Computed values

Q: What does r²SCAN give for MnAl31O47F (P1)?
A: The mean atomic volume is 8.4 Å³ per atom.

Task: estimate the r²SCAN result for La₆Rh₅ (P3̄1c).
Answer: mean atomic volume 27.0 Å³ per atom

When MgAl2O4 (Fd-3m) is measured, the volume is 9.42 Å³/atom (diffraction).
Q: What does r²SCAN give for MgAl₂O₄ spinel?
A: The mean atomic volume is 9.4 Å³ per atom.

Task: estimate the r²SCAN result for HoPt (Cmcm).
Answer: mean atomic volume 21.5 Å³ per atom

Q: What does vdW-DF-cx give for WAsS (R3̄m)?
A: The mean atomic volume is 18.3 Å³ per atom.

Task: estimate the r²SCAN result for Er2ZrNi2 (P-1).
Answer: mean atomic volume 20.2 Å³ per atom

Q: What does HSE06+D3 give for GaSn₄I₆Br₃Cl₄ (P3̄)?
A: The mean atomic volume is 37.6 Å³ per atom.

Task: estimate the r²SCAN result for CaPd₂Sn (Fm3̄m).
Answer: mean atomic volume 19.0 Å³ per atom

Task: estimate the r²SCAN result for Ag₂AuF (R3m).
Answer: mean atomic volume 15.5 Å³ per atom

Q: What does GGA-PBEsol give for HfMo₇N₁₂ (Cm)?
A: The mean atomic volume is 11.1 Å³ per atom.

Task: estimate the r²SCAN result for Sn₂Ge₂O₇ (P1̄).
Answer: mean atomic volume 13.6 Å³ per atom

Task: estimate the r²SCAN result for K₁₂BaY₁₃SbS₂₅ (P1).
Answer: mean atomic volume 26.3 Å³ per atom

Task: estimate the r2SCAN+rVV10 result for Ba₁₂MoSn₂SbP₁₂ (P1).
Answer: mean atomic volume 30.9 Å³ per atom

Q: What does r²SCAN give for K₂CuH₃ (P2₁/c)?
A: The mean atomic volume is 18.5 Å³ per atom.

Q: What does r²SCAN give for Hf₃W₃N (Fd3̄m)?
A: The mean atomic volume is 16.6 Å³ per atom.

Task: estimate the r²SCAN result for Ta₂MnCo₃ (R3̄m).
Answer: mean atomic volume 12.8 Å³ per atom

Q: What does r²SCAN give for MgCu₆Ga₆ (Immm)?
A: The mean atomic volume is 14.1 Å³ per atom.

Task: estimate the HSE result for Cu₂Ga₂Si₃P₄S₄ (P4̄).
Answer: mean atomic volume 19.1 Å³ per atom

Task: estimate the r²SCAN result for CaO2 (C2/c) (no spin).
Answer: mean atomic volume 12.3 Å³ per atom

Q: What does r²SCAN give for MnCoRhSb (P4/nmm)?
A: The mean atomic volume is 14.5 Å³ per atom.

Experiment gives InAs (F-43m) a volume of 27.79 Å³/atom (diffraction).
Q: What does HSE06+D3 give for InAs (R3m)?
A: The mean atomic volume is 27.3 Å³ per atom.

Q: What does r2SCAN+rVV10 give for V₂W₂MoO₁₄ (Pmmn)?
A: The mean atomic volume is 13.2 Å³ per atom.

Q: What does r2SCAN+rVV10 give for Pd₄SbTe₆I (P3m1)?
A: The mean atomic volume is 25.3 Å³ per atom.

Task: estimate the r²SCAN result for Sr₄Ca₂Pb₂Mg₃NiW₄O₂₄ (P1̄).
Answer: mean atomic volume 12.2 Å³ per atom

Task: estimate the r²SCAN result for Si7C3O2N4 (Cmc21).
Answer: mean atomic volume 10.8 Å³ per atom

Q: What does HSEsol give for Mg₁₂Zn₃GeSe₁₆ (I4̄3m)?
A: The mean atomic volume is 25.5 Å³ per atom.

Task: estimate the r²SCAN result for Hf₂TaW₃ (P3̄m1).
Answer: mean atomic volume 17.8 Å³ per atom

Task: estimate the r²SCAN result for BaLa₆Al₂ThN₆ (Amm2).
Answer: mean atomic volume 21.1 Å³ per atom

Task: estimate the r²SCAN result for Ba₅Al₄Ge₂O₇ (P3̄1c).
Answer: mean atomic volume 21.7 Å³ per atom

Task: estimate the HSE result for CuGaW₂O₈ (P2/c).
Answer: mean atomic volume 11.1 Å³ per atom

Q: What does r²SCAN give for Ag3Zn4 (P63/m)?
A: The mean atomic volume is 15.4 Å³ per atom.

Task: estimate the optB88-vdW result for Ti₆PdZn (Pm3̄).
Answer: mean atomic volume 16.0 Å³ per atom